{"formula": "TiSi2O6", "sg": "C2", "case": "-1% uniaxial strain along [010]", "xc": "B3LYP", "theoretical band gap [eV]": 6.38}
{"formula": "InGaAsBi", "sg": "Pmm2", "xc": "WC", "bulk modulus [GPa]": 47}
{"formula": "SrMnPt intermetallic", "sg": "Pmc21", "xc": "PBE", "net magnetic moment [μB per atom]": 0.00}
{"formula": "potassium lanthanum gold oxide KLaAu4O8", "sg": "I-4", "xc": "PBEsol", "volume [Å³ per atom]": 14.0}
{"formula": "Fe2P", "sg": "P-62m", "xc": "WC", "net magnetic moment [μB per atom]": 0.91, "measured": "saturation moment per atom = 0.9567 μB (hexagonal Fe2P type, magnetisation)"}
{"formula": "alpha-vanadium(V) oxide", "case": "-3.6% biaxial strain in the (001) plane", "xc": "PBEsol", "remark": "doubtful", "mean electron effective mass [electron masses]": 3.53}
{"formula": "cadmium mercury zinc telluride CdHg2Zn3Te6", "sg": "Cm", "xc": "PBEsol", "remark": "doubtful: the gap is so narrow that the bands may be inverted", "mean electron effective mass [electron masses]": 0.03}
{"formula": "sodium lithium manganese oxide NaLiMn2O4", "sg": "P2", "case": "-1% uniaxial strain along [001]", "xc": "PBEsol", "lattice constant a [Å]": 2.817, "lattice constant b [Å]": 5.993, "lattice constant c [Å]": 4.685, "density [g/cm³]": 4.279, "mean distance to the nearest neighbour [Å]": 1.975, "shortest distance from O to its first shell of neighbours [Å]": 1.876}
{"formula": "Eu6Ru12PdZn4 intermetallic", "sg": "Im-3m", "xc": "PBE+U", "net magnetic moment [μB per atom]": 1.53}
{"formula": "lead tin cadmium selenide Pb2SnCd2Se5", "sg": "R3m", "xc": "LDA", "formation energy [eV per atom]": -0.46}
{"formula": "TiNbPt4Al2 intermetallic", "sg": "P4/mmm", "xc": "PBEsol", "density of states within about 0.2 eV of the Fermi level [states/eV per atom]": 0.858}
{"formula": "SrTiO3", "sg": "Amm2", "xc": "GW (G₀W₀@PBEsol)", "theoretical band gap [eV]": 3.65, "measured": "SrTiO3 (Pm-3m): band gap = 3.2 eV (298 K)"}
{"formula": "indium gallium nitride InGa3N4", "sg": "Cm", "case": "+0.5% biaxial strain in the (100) plane", "xc": "PBE", "theoretical smallest direct gap [eV]": 0.833, "measured": "In0.25Ga0.75N (alloy, wurtzite, P63mc): band gap = 2.71 eV (film, spectroscopic ellipsometry)"}
{"formula": "antifluorite potassium selenide", "xc": "PBE", "remark": "doubtful", "hole mass (harmonic mean over directions) [m_e]": 3.074}
{"formula": "SnPbS2", "sg": "P4/mmm", "case": "+4.5% shear strain between [110] and [001]", "xc": "PBE", "lowest optical phonon at the zone centre (negative if imaginary) [cm⁻¹]": -96.56}
{"formula": "TaW3CN3", "sg": "P3m1", "xc": "WC", "density of states within about 0.2 eV of the Fermi level [states/eV per atom]": 0.378}
{"formula": "NbMoTi2Si4", "sg": "Pmm2", "xc": "PET-MAD-S 1.6 (machine-learned potential)", "remark": "doubtful: it relaxed to a cell whose proportions differ from the given one's by over 8%", "shear modulus (Hill average) [GPa]": 66.69, "Young's modulus (Hill average) [GPa]": 174.6, "Poisson's ratio (Hill average)": 0.309, "longitudinal speed of sound in a polycrystal [km/s]": 6.598, "transverse speed of sound in a polycrystal [km/s]": 3.471, "elastic Debye temperature [K]": 469.8}
{"formula": "Ga4TeSe3", "sg": "P3m1", "case": "-1.5% uniaxial strain along [1-100]", "xc": "PET-OMAD-S+D3(BJ) (machine-learned potential)", "energy relative to the unstrained cell [meV/atom]": 1.305, "uniaxial stress, positive in tension [GPa]": -1.184}
{"formula": "scandium ruthenium palladium carbide Sc2Ru3Pd3C2", "sg": "P-4m2", "case": "on the lattice of Sc2Ru3Ni3C2", "xc": "PBE", "theoretical band gap [eV]": 0.00}
{"formula": "indium niobium sulfide InNbS4", "sg": "I-4", "xc": "PBEsol", "mean electron effective mass [electron masses]": 0.53}
{"formula": "Ga4PAs3", "sg": "P-43m", "case": "on the lattice of In4PAs3", "xc": "r2SCAN", "lowest optical phonon at the zone centre (negative if imaginary) [cm⁻¹]": 94.55}
{"formula": "α-gallium orthophosphate", "sg": "P3121", "case": "at 16 GPa", "xc": "HSEsol", "theoretical smallest direct gap [eV]": 7.288, "measured": "GaPO4 (P3121) at ambient pressure: band gap = 7.1 eV"}
{"formula": "Ru3PtPdNi intermetallic", "sg": "Pmm2", "xc": "revPBE", "density of states within about 0.2 eV of the Fermi level [states/eV per atom]": 1.527}
{"formula": "In2PAs", "sg": "P-4m2", "case": "+0.8% biaxial strain in the (110) plane", "xc": "PBE0", "theoretical band gap [eV]": 1.34}
{"formula": "strontium barium fluoride SrBa2F6", "sg": "P-3m1", "xc": "SevenNet-l3i5 (machine-learned potential)", "remark": "without LO-TO splitting", "highest zone-center phonon frequency [cm⁻¹]": 303}
{"formula": "Mo3S4Se2", "case": "atomically thin sheet, +1% biaxial strain in its plane", "xc": "LDA", "lowest optical phonon at the zone centre (negative if imaginary) [cm⁻¹]": 110.7}
{"formula": "gallium(II) selenide", "case": "atomically thin sheet, +1.6% biaxial strain in its plane", "xc": "PBEsol", "lowest optical phonon at the zone centre (negative if imaginary) [cm⁻¹]": 53.26}
{"formula": "La2Y2Lu2O9", "sg": "P3m1", "case": "-2.4% uniaxial strain along [0001]", "xc": "r2SCAN", "remark": "doubtful", "mean electron effective mass [electron masses]": 1.39}
{"formula": "Hf2SSe2Te", "sg": "P3m1", "case": "at 1.5 GPa", "xc": "r2SCAN+rVV10", "density of states within about 0.2 eV of the Fermi level [states/eV per atom]": 0.174}
{"formula": "HgCd3S2Se2", "sg": "P3m1", "xc": "PBE+D4", "formation energy [eV per atom]": -0.51}
{"formula": "GeSn4C", "sg": "P3m1", "xc": "LAK", "volume [Å³ per atom]": 28.3}
{"formula": "sodium calcium iodide NaCaI3", "sg": "Pnma", "xc": "PBE0@PBE", "theoretical smallest direct gap [eV]": 5.418}